Calculated properties

crystal	symmetry	case	theory	remark	highest-frequency Γ mode without LO–TO splitting [1/cm]	lab value
KH$_{2}$N	P2$_{1}$/m	-	PBEsol	without LO-TO splitting	3343	highest zone-centre phonon = 3253 cm⁻¹ (powder, 295 K, ATR FT-IR)
PtCu3	Pm-3m	+3% uniaxial strain along [110], other dimensions held	r2SCAN	without LO-TO splitting	222	-
Ga$_{3}$AlP$_{2}$Sb$_{2}$	P3m1	-	r2SCAN	without LO-TO splitting	419	-
KBeN	Cmce	-	PBEsol	without LO-TO splitting	894	-